Simulation summary

Task: estimate the DFT-PBE result for a neutral missing silicon atom (next to 3 Mo, 5 Si and 2 W) in WMoSi4 (space group Cmmm) (vs. pure elements, 36 atoms/cell).
Answer: defect formation enthalpy ΔH_f 2.71 eV

Task: estimate the DFT-PBEsol result for gold incorporated on the cobalt sublattice (site 1 of 2) in Co3NiSi8 (space group Cmmm) (1 in every 6 substituted).
Answer: DOS within ~0.4 eV of E_F 0.206 states/eV per atom

Q: What does DFT-PBEsol give for BAlAsSb (space group P3m1)?
A: The average volume per atom is 20.4 A^3/atom.

Q: What does DFT-r2SCAN give for a neutral Ga vacancy in LaPd2Ga3 (space group P6/mmm) (36-atom cell)?
A: The average nearest-neighbor outward relaxation at the defect site is -0.054 Å and the largest host-atom relaxation distance is 0.076 Å.

Task: estimate the PW91 result for the (001) surface of Ta2Mo (space group Fmmm) (20.4 Å film).
Answer: work function 4.70 eV

Task: estimate the r2SCAN+rVV10 result for an isolated sheet of BiSbSe2Te (space group R3m) (thickness of 2 layers).
Answer: ionisation energy 5.62 eV

Q: What does PBE+SOC give for a sheet of GeBi2Te4 (space group R-3m) (1 layer)?
A: The electron affinity χ is 4.63 eV.

Task: estimate the DFT-r2SCAN result for a (001)-oriented surface of BaMoS4 (space group I41/a) (film 16.2 angstroms in thickness).
Answer: electron affinity χ 4.62 eV

Q: What does PW91 give for neutral antisite indium on the gallium sublattice (next to 3 As and 1 P) in In2GaPAs2 (space group P1) (vs. pure elements, 24 atoms/cell) (remark: doubtful: it includes the strain energy of another functional's geometry)?
A: The defect formation enthalpy ΔH_f is 0.28 eV.

Q: What does DFT-r2SCAN give for TiBiAl2O6 (space group R3)?
A: The net magnetization is 0.10 μB per atom.

As measured, the (001) surface of Au (Fm-3m) has a work function of 5.47 eV (fcc, single crystal, (001) face).
Task: estimate the rSCAN result for a (001)-oriented surface of Au (gold) (space group Fm-3m) (film 8.2 angstroms in thickness).
Answer: work function 5.13 eV

Q: What does PBE+rVV10L give for a sheet of 3R-MoSSe (space group R3m) (3 layers)?
A: The cleavage energy E_cl is 0.37 J/m².

Q: What does SCAN give for Ti4CSe (space group F222)?
A: The DOS within ~0.4 eV of E_F is 0.793 states/eV per atom.

Task: estimate the SCAN result for SrCaSnPbO6 (space group I-4) (remark: doubtful: it includes the strain energy of another functional's geometry).
Answer: E_f -2.20 eV per atom

Experimentally, FeSe (P4/nmm) has a formation enthalpy of -75.3 kJ/mol (298 K).
Q: What does PET-OMat-S (machine-learned potential) give for FeSe (iron selenide) (space group P4/nmm) (remark: doubtful: it includes the strain energy of another functional's geometry)?
A: The E_f is -0.27 eV per atom.

Task: estimate the rev-vdW-DF2 result for an isolated sheet of WS2 (tungsten disulfide) (space group P63/mmc) (1-layer slab).
Answer: reciprocal of the direction-averaged inverse hole effective mass 0.417 m₀

Q: What does Stillinger-Weber (force field) give for a (11-20)-oriented surface of CdZn2Se3 (space group P3m1) (film 8.3 angstroms in thickness)?
A: The surface formation energy is 0.86 J/m².

As measured, SnSSe (alloy, P-3m1) has a band gap of 1.59 eV (nanostructure, diffuse reflectance).
Task: estimate the HSE03 result for an isolated sheet of SnSSe (space group P21/m) (1-layer slab).
Answer: computed VBM–CBM gap 1.45 eV

Measurements on the (110) surface of NiAl (Pm-3m) find a work function of 4.81 eV (CsCl structure (B2), (110) face, photoemission low-energy cutoff).
Q: What does DFT-PBEsol give for the (110) surface of B2 NiAl (space group Pm-3m) (10.1 Å film)?
A: The work function is 4.82 eV.

Task: estimate the PW91 result for ZrTiSi2 (space group P21/m) (remark: doubtful: it includes the strain energy of another functional's geometry).
Answer: E_f -0.80 eV per atom

Task: estimate the DFT-r2SCAN result for a neutral missing potassium atom in K2RuMoO6 (space group P4/mmm) (30-atom simulation cell).
Answer: DOS within ~0.4 eV of E_F 0.315 states/eV per atom

Q: What does DFT-HSE06 give for a neutral missing phosphorus atom (site 2 of 3) in a sheet of As4P3Br3 (30-atom simulation cell)?
A: The computed energy of the lowest unoccupied state relative to the highest occupied state is 0.778 eV, the total spin magnetic moment of the cell is 1 μ_B and the highest spin moment of any atom is 0.190 μ_B.

Q: What does PET-OMAD-S (machine-learned potential) give for B3C6PN2 (space group P1)?
A: The E_f is -0.01 eV per atom.

Task: estimate the MACE-MPA-0 (machine-learned potential) result for Cu3Au-type PtNi3.
Answer: average volume per atom 12.2 A^3/atom

Task: estimate the DFT-PBE result for a (11-20)-oriented surface of InAlN2 (space group P3m1) (film 6.6 angstroms in thickness).
Answer: electron affinity χ 4.23 eV

Q: What does DFT-r2SCAN give for a substitutional zinc dopant in fcc silver (1 in every 27 substituted) (remark: doubtful)?
A: The substitutional energy is 0.06 eV.

Q: What does SevenNet-0 (machine-learned potential) give for zinc incorporated on the copper sublattice in YCu2Er (space group Fm-3m) (1 in every 16 substituted)?
A: The substitutional energy is -0.10 eV.

Q: What does DFT-PBE give for a neutral missing tellurium atom (site 4 of 4) in a sheet of Bi2Sb2SeSTe4 (20-atom simulation cell) (remark: doubtful)?
A: The ionisation energy is 5.29 eV.

Q: What does r2SCAN+D3(BJ) give for BiSbS3 (space group C2/m)?
A: The E_f is -0.38 eV per atom.

Q: What does DFT-PBE give for an isolated sheet of Al2SeS (remark: doubtful)?
A: The electron affinity χ is 3.94 eV.

Task: estimate the r2SCAN+D3(BJ)-ATM result for neutral antisite tellurium on the selenium sublattice in CdHg2SeTe2 (space group P3m1) (24-atom simulation cell).
Answer: computed energy of the lowest unoccupied state relative to the highest occupied state 0.000 eV

Task: estimate the HSE06@PBE result for an isolated sheet of Ga8Se5S3 (remark: doubtful).
Answer: electron affinity χ 3.44 eV